Computed values

r2SCAN gives Hf2CuC [P63/mmc] a bulk modulus of 153 GPa.
r2SCAN+rVV10 gives TlBr2Cl [Pnna] a magnetic moment of 0.00 μB/atom.
the study of a defect (r2SCAN, along one configuration coordinate) gives the As_Se defect in CuBe2AlSe4 [I-4] a room-temperature width of the acceptor's emission band of 0.29 eV and a defect's Huang-Rhys factor of 5.3.
r2SCAN predicts that Li4(BH4)(NH2)3 [I213] has a formation energy of -0.51 eV/atom.
r2SCAN predicts that NiIrAs2Se2 [Pc] has a largest atomic moment of 0.71 μB and a lead of parallel spins over the best other order of -14 meV per magnetic atom.
DD-r2SCANH with spin-orbit coupling gives TaAsO5 [Ama2] a calculated band gap of 6.38 eV.
r2SCAN predicts that CoNiSb2 [P-3m1] (remark: the magnetic order is undecided) has a largest atomic moment of 0.49 μB, a magnetisation of 0.00 T, a size of the spin polarisation at Fermi level of 0.00 % and a lead of parallel spins over the best other order of -3.7 meV per magnetic atom.
r2SCAN+rVV10 predicts that SnGeP4N8 [Pc] has a magnetic moment of 0.00 μB/atom.
r2SCAN gives Mo5B5Sb [Cmmm] a volume of 12.3 Å³/atom.
r2SCAN+rVV10 gives PdPtIn2 [Fm-3m] a magnetic moment of 0.00 μB/atom.
r2SCAN predicts that LaAg8Al7O16 [R-3m] has a magnetic moment of 0.00 μB/atom.
r2SCAN+U gives TiV4O5 [I4/m] a formation energy of -2.19 eV/atom.
r2SCAN predicts that HgTiS2 [R-3m] has a volume of 23.0 Å³/atom.
r2SCAN gives Th2Tc2FeCoSi4 [Ibam] a density of 8.74 g/cm³, an energy above competing phases of 12 meV/atom, a cohesive energy of 5.91 eV/atom and a states at Fermi level of 0.59 per eV per atom.
r2SCAN+rVV10 gives Ca3Sn2As2Se2 [P-3m1] a magnetic moment of 0.00 μB/atom.
r2SCAN predicts that YAu2 [I4/mmm] has a density of 12.80 g/cm³, an energy above competing phases of -68 meV/atom, a cohesive energy of 4.56 eV/atom and a states at Fermi level of 0.36 per eV per atom.
r2SCAN gives InTaF6 [P2/c] a bulk modulus of 13 GPa.
PBEsol predicts that UMg15Hf15VB64 [P6/mmm] (remark: the magnetic order is undecided) has a magnetic moment of 0.01 μB/atom.
r2SCAN predicts that SnGe2Si [I-42d] has a bulk modulus of 68 GPa.
r2SCAN predicts that Na2Sn(OH)6 [R-3] has a formation energy of -1.42 eV/atom.
r2SCAN gives Ag2VO4 [R-3m] a density of 6.11 g/cm³ and a cohesive energy of 4.43 eV/atom.
r2SCAN gives the (110) Zr6GeSb surface [P-4] a surface energy of 1.53 J/m2.
r2SCAN+rVV10 gives CaZn2As2 [P-3m1] a volume of 20.5 Å³/atom. Experiment gives CaZn2As2 (P-3m1) a volume of 21.03 Å³/atom (diffraction).
HSE06 gives HoOI [P4/nmm] (remark: 4f levels left out) a calculated band gap of 4.42 eV.
r2SCAN gives Gd4NiGe3O13 [P63] (remark: the magnetic order is undecided) a largest atomic moment of 6.91 μB, a magnetisation of 0.00 T and a lead of parallel spins over the best other order of 0.0 meV per magnetic atom.
r2SCAN gives Mg6Ni16P7 [Fm-3m] a calculated band gap of 0.00 eV.
r2SCAN gives the (101) SrZn4 surface [I4/mmm] a surface energy of 0.99 J/m2.
r2SCAN gives LiZnGe3N5 [P21] a shear modulus of 96 GPa and a Young's modulus of 238 GPa.
SCAN gives silver subfluoride (Ag2F) [P-3m1] a density of 8.86 g/cm³ and a states at Fermi level of 0.11 per eV per atom. When it is measured, the density is 8.57 g/cm³.
r2SCAN gives YAlO3 [P63cm] a magnetic moment of 0.00 μB/atom.
r2SCAN predicts that the (30-31) surface of BaPt5 [P6/mmm] has a surface energy of 1.45 J/m2.
r2SCAN+rVV10 gives Be3CrO6 [P-421m] a bulk modulus of 74 GPa.